Computed values

Ge2BiAsTe5 [P3m1]; rVV10 (remark: doubtful: it includes the strain energy of another functional's geometry); formation enthalpy -0.08 eV per atom
ordered Zr$_{0.5}$Ti$_{0.5}$N [P4/mmm, #123]; DFT (PBE); electronic density of states near the Fermi level (within about 0.2 eV) 0.422 states/eV per atom; ⟨v$_{F}$⟩ 7.255 10⁵ m/s
hexagonal tripotassium antimonide; HSE06@PBE; calculated band-gap energy 0.98 eV; vs expt.: band gap = 1.1 eV (hexagonal, Na3As type, n-type)
Zn$_{2}$HgS$_{2}$Se [Cm, #8]; Stillinger-Weber (force field) (remark: without LO-TO splitting); top zone-centre optical mode 445 1/cm
Ba$_{2}$CaWO$_{6}$ (barium calcium tungsten oxide) [I4/m, #87], ε$_{biax}$ = +2.4% in the (110) plane, all other strains zero; HSE06@PBE; calculated minimum direct energy gap 4.691 eV; vs expt.: unstrained Ba2CaWO6 (I4/m): optical gap = 3.6 eV (at room temperature, from the onset of optical absorption)
WMo [Cmmm], +1.5% biaxial strain in the (010) plane; DFT-LDA; distance from Mo to its farthest first-shell neighbor 2.753 angstrom; ε$_{⊥}$ (normal to the (010) plane) -1.259 %
HgS (mercuric sulfide) [P6$_{3}$mc, #186], under biaxial strain of +1.5% in the (0001) plane; DFT (PBEsol) (remark: without LO-TO splitting); top zone-centre optical mode 278 1/cm; vs expt.: unstrained HgS (P3121): highest zone-centre phonon = 342 cm⁻¹ (Raman and infrared spectroscopy)
Zn$_{2}$Hg$_{2}$Se$_{3}$Te [Pm, #6], at 4 GPa; DFT (PBEsol); mean atomic volume 25.1 Å^3/atom
MgAg$_{2}$ [Cmcm, #63]; LAK; electronic density of states near the Fermi level (within about 0.2 eV) 0.310 states/eV per atom
SnHf5N8 [R-3m]; MACE-MPA-0 (machine-learned potential) (remark: without LO-TO splitting); top zone-centre optical mode 683 1/cm
Si$_{5}$Ge$_{7}$ [Cm, #8]; r2SCAN meta-GGA; hole effective mass (harmonic mean over directions) 0.156 m_e
HfZrNbN$_{3}$ [I4mm, #107], under biaxial strain of -2% in the (110) plane; DFT (PBEsol); mean atomic volume 10.9 Å^3/atom